DFT results

[GW (G0W0 from PBE)] c-hafnia: calculated smallest direct gap = 5.330 eV [measured: HfO2 (monoclinic, P21/c): smallest direct gap = 5.61 eV (powder, 300 K, diffuse reflectance)]
[SCAN] θ-TaN (space group P-6m2): volume = 10.7 Å³/atom [measured: volume = 10.78 Å³/atom (diffraction)]
[DFT (PBE)] Rb₂PbSeSO₆ (space group R3̄m): volume = 19.6 Å³/atom
[WC] Ag2CoAl (space group P4/mmm), at 2 GPa: calculated band gap = 0.00 eV
[WC] Cr₂HfAlN₄ (space group P2/m): magnetic moment = 0.63 μB/atom
[MACE-MPA-0 (machine-learned potential)] hexagonal tungsten carbide: volume = 10.2 Å³/atom [measured: volume = 10.38 Å³/atom (300 K, diffraction)]
[PET-MAD-S 1.6 (machine-learned potential)] L12 yttrium trialuminide: volume = 19.2 Å³/atom
[DFT (PBEsol)] MoAl (space group Cmmm) (remark: without LO-TO splitting): highest zone-center phonon = 364 cm-1
[DFT (PBEsol)] PdNi₆Al (space group P4/mmm), (001) plane strained biaxially by -1.6%: lattice constant a = 3.505 Å, lattice constant c = 7.213 Å, density = 9.099 g/cm³, mean distance to the nearest neighbour = 2.478 Å, shortest distance from Pd to its first shell of neighbours = 2.478 Å, longest distance from Pd to its first shell of neighbours = 2.548 Å
[PBE+D3(BJ)] MoNbSe₄ (space group P6̄m2), under biaxial strain of +1.6% in the (0001) plane, other dimensions fixed: mean distance to the nearest neighbour = 2.573 Å, shortest distance from Se to its first shell of neighbours = 2.554 Å, longest distance from Se to its first shell of neighbours = 2.591 Å
[CHGNet 0.3.0 (machine-learned potential)] Fe₃Au₃O₈ (space group R32), (0001) plane strained biaxially by -1%: volume = 13.2 Å³/atom
[DFT (PBEsol)] TiGeSi (space group Fdd2), +1.5% uniaxial deformation along [010]: density of states within about 0.2 eV of the Fermi level = 0.379 states/eV per atom, energy relative to the unstrained cell = 3.741 meV/atom, uniaxial stress, positive in tension = 5.207 GPa
[MACE-MPA-0 (machine-learned potential)] NbZn3 (space group Pm-3m), on the lattice of MnZn3 (remark: without LO-TO splitting): highest zone-center phonon = 282 cm-1
[r2SCAN meta-GGA] WTi₂VS₈ (space group Cmm2), (001) plane strained biaxially by +3.6%: volume = 19.7 Å³/atom
[r2SCAN meta-GGA] HfSiO₄ (hafnium orthosilicate) (space group P6₃mc): formation energy = -3.23 eV/atom [measured: HfSiO4 (I41/amd): formation enthalpy = -2050 kJ/mol (powder, 298 K, drop solution calorimetry)]
[EAM (force field)] Mo3Pd (space group Pm-3m): bulk modulus = 148 GPa
[HSE06 hybrid DFT] WSeTe, 2D sheet: calculated band gap = 1.97 eV
[HSE06@PBE] GeBiSbTe4, sheet: calculated band gap = 0.71 eV
[DFT (PBE)] Pb₂BiTaO₆ (space group Amm2): calculated smallest direct gap = 1.837 eV
[PET-OMAD-S (machine-learned potential)] MgIr2O4 (space group Fd-3m), +3% biaxial strain in the (001) plane: energy relative to the unstrained cell = 12.15 meV/atom, mean in-plane stress, positive in tension = 5.027 GPa
[DFT (PBEsol)] HfSnGe₂O₈ (space group I4̄), -1.6% uniaxial deformation along [001]: lattice constant a = 4.852 Å, lattice constant c = 10.42 Å, density = 7.726 g/cm³, mean distance to the nearest neighbour = 1.839 Å, shortest distance from Hf to its first shell of neighbours = 2.107 Å, longest distance from Hf to its first shell of neighbours = 2.228 Å
[DFT (PBE)] InSc₂GaN₄ (space group I4̄m2): volume = 11.6 Å³/atom
[PW91] Zn4SiS6 (space group Cc): hole mass (harmonic mean over directions) = 0.659 m_e
[DFT (PBEsol)] Mn₅Si₃ (space group P6₃/mcm): volume = 10.9 Å³/atom [measured: volume = 12.38 Å³/atom (diffraction)]